DFT results

## Pt6Ge2Si (P-62m)
optPBE-vdW results
mean atomic volume: 15.7 Å³/atom

## LiSrP (P-6m2)
sX-LDA results
mean atomic volume: 21.4 Å³/atom

## Cd4SnS5 (I4/mmm), at 0.5 GPa
AM05 results
mean atomic volume: 20.5 Å³/atom

## HfTi2 (P6/mmm)
PET-OMat-S (machine-learned potential) results
mean atomic volume: 19.0 Å³/atom

## MgCdHg2Te4 (P-42m)
PET-OMAD-S+D3(BJ) (machine-learned potential) results
mean atomic volume: 32.9 Å³/atom

## Cu2SnSSe2 (Cmc2_1)
r2SCAN results
mean atomic volume: 22.2 Å³/atom

## V2SiMoC4 (P3m1), -0.5% biaxial strain in the (0001) plane
SCAN+rVV10 results
mean atomic volume: 11.3 Å³/atom

## Zn2GaBiO6 (R3)
r2SCAN results
mean atomic volume: 11.0 Å³/atom

## delafossite AgInO2 (R-3m), +1% uniaxial strain along [11-20]
r2SCAN results
mean atomic volume: 14.9 Å³/atom
lab value: unstrained AgInO2 (R-3m): volume 14.63 Å³/atom (diffraction)

## Pt3Pd (Cmmm)
PBEsol results
mean atomic volume: 14.9 Å³/atom

## Cd2HgSe3 (Cc), -1.5% biaxial strain in the (001) plane
HSEsol results
mean atomic volume: 27.6 Å³/atom

## YZrP2 (C2/m)
BEEF-vdW results
mean atomic volume: 20.4 Å³/atom

## CoPt8 (I4/mmm), at 15 GPa
r2SCAN results
mean atomic volume: 14.2 Å³/atom

## ordered Al0.5Ga0.5PO4 (C2)
r2SCAN results
mean atomic volume: 14.3 Å³/atom

## TiIr2Ga (I4/mmm)
MS1 results
mean atomic volume: 14.2 Å³/atom

## PtNiCu2Al4 (Pmmm)
MS2 results
mean atomic volume: 12.9 Å³/atom